{"compound": "hexagonal Mg2Hg", "space_group": "P-62m, no. 189", "method": "DFT (r2SCAN)", "formation energy per atom [eV/atom]": -0.23, "experimental value": "Mg2Hg (phase not stated): formation enthalpy = -79.9 kJ/mol (298 K, Knudsen effusion mass spectrometry)"}
{"compound": "monoclinic dicalcium diphosphate", "space_group": "C2/m, no. 12", "method": "hybrid DFT (HSE06)", "calculated bandgap energy [eV]": 7.16, "experimental value": "Ca2P2O7 (phase not stated): optical gap = 8.3 eV"}
{"compound": "monoclinic RbAuBr2Cl", "space_group": "C2/m, no. 12", "method": "r²SCAN+rVV10", "magnetic moment [Bohr magnetons per atom]": 0.00}
{"compound": "monoclinic YTh2TaO8", "space_group": "P2/c, no. 13", "method": "hybrid DFT (HSE06)", "calculated bandgap energy [eV]": 5.01}
{"compound": "cubic Sb16O21", "space_group": "P-43m, no. 215", "system": "spin-unpolarized", "method": "DFT (r2SCAN)", "atomic volume [Å³ per atom]": 20.0}
{"compound": "YGa2", "space_group": "P6/mmm", "method": "DFT (r2SCAN)", "resistivity ρ at 300 K [micro-ohm cm]": 27.7, "experimental value": "YGa2 (P6/mmm): resistivity = 48 μΩ cm (film, 295 K, four-probe)"}
{"compound": "tetragonal K4Li5Au", "space_group": "I4/mmm, no. 139", "method": "DFT (r2SCAN)", "magnetic moment [Bohr magnetons per atom]": 0.00}
{"compound": "hexagonal TmHgPb", "space_group": "P-62m, no. 189", "method": "DFT (r2SCAN)", "D_calc [g/cm3]": 12.17, "formation energy with respect to competing phases [meV per atom]": 170, "electronic density of states at the Fermi level N(EF) [per eV per atom]": 0.67}
{"compound": "monoclinic LiLaGeS4", "space_group": "P21/m, no. 11", "method": "DFT (r2SCAN)", "magnetic moment [Bohr magnetons per atom]": 0.00}
{"compound": "rhombohedral aluminium arsenite", "space_group": "R-3, no. 148", "method": "r²SCAN+rVV10", "calculated minimum vertical gap between the valence and conduction bands [eV]": 4.73}
{"compound": "Sm3NbO7", "space_group": "Amm2", "method": "r²SCAN, of the electrons alone, at long wavelengths", "optical refractive index": 2.130, "refractive index anisotropy (Δn)": 0.032}
{"compound": "olivine-type CaMgGeO4", "method": "hybrid DFT (HSE06)", "calculated minimum vertical gap between the valence and conduction bands [eV]": 5.59, "D_calc [g/cm3]": 3.71, "formation energy with respect to competing phases [meV per atom]": -6}
{"compound": "rhombohedral Mg3WO6", "space_group": "R3, no. 146", "method": "DD-r²SCANH with spin-orbit coupling", "calculated bandgap energy [eV]": 5.86}
{"compound": "rhombohedral PbBeGeO4", "space_group": "R3, no. 146", "method": "DFT (r2SCAN)", "magnetic moment [Bohr magnetons per atom]": 0.00}
{"compound": "tetragonal SrRuPdAs2", "space_group": "I-4m2, no. 119", "method": "DFT (PBEsol)", "atomic volume [Å³ per atom]": 19.6}
{"compound": "orthorhombic Sr3Al2Ge2", "space_group": "Immm, no. 71", "method": "DFT (r2SCAN)", "electron-phonon resistivity at room temperature along the direction of highest conductivity [micro-ohm cm]": 38.72, "ρ_max/ρ_min over crystal directions": 16.54, "phonon-limited resistivity at 77 K from the Ziman formula (r2SCAN) [micro-ohm cm]": 10.19, "phonon-limited temperature coefficient of resistivity α (r2SCAN, 300 K) [% per K]": 0.363, "electron transport lifetime τtr at room temperature (Drude model, r2SCAN) [fs]": 14.0, "ħω_p (r²SCAN) [eV]": 2.33}
{"compound": "orthorhombic ZrVO3(PO4)", "space_group": "Pca21, no. 29", "method": "DFT (r2SCAN)", "electronic contribution to the dielectric constant": 3.28, "lowest optic-mode frequency ω_opt,min [cm^-1]": 52, "highest Γ-point phonon frequency including LO–TO splitting [cm^-1]": 1240, "maximum refractive index n over all polarization directions": 1.82, "largest principal component of the Born dynamical charge on zirconium [e]": 6.83}
{"compound": "rhombohedral PtSnSe", "space_group": "R3, no. 146", "method": "DFT (r2SCAN)", "ε(0)": 27.6}
{"compound": "orthorhombic Sr2Ge2TeO9", "space_group": "I222, no. 23", "method": "DFT (PBEsol)", "maximum thickness-shear electromechanical coupling coefficient k² [%]": 7.3, "maximum effective transverse piezoelectric coefficient e31,f [C/m2]": 0.92, "maximum energy harvesting figure of merit e31,f²/ε [GPa]": 7.0}
{"compound": "tetragonal Na7InS3", "space_group": "I4/mmm, no. 139", "method": "DFT (PBEsol)", "formation energy per atom [eV/atom]": -0.88}
{"compound": "MgPt2In4", "space_group": "P4/mmm", "method": "DFT (PBE)", "atomic volume [Å³ per atom]": 20.9}
{"compound": "antifluorite dicopper telluride", "method": "hybrid DFT (HSE06)", "electronic contribution to the dielectric constant": 12.85, "frequency of the softest optical mode at the Brillouin-zone center [cm^-1]": 93, "highest Γ-point phonon frequency including LO–TO splitting [cm^-1]": 142, "experimental value": "Cu2Te (hexagonal, P6/mmm): electronic permittivity = 17"}
{"compound": "ZrBr4", "space_group": "P2/c", "method": "hybrid DFT (HSE06)", "calculated bandgap energy [eV]": 3.78}
{"compound": "LiHCl2", "space_group": "Pmn21", "method": "DFT (r2SCAN)", "ε∞ (r2SCAN)": 2.75}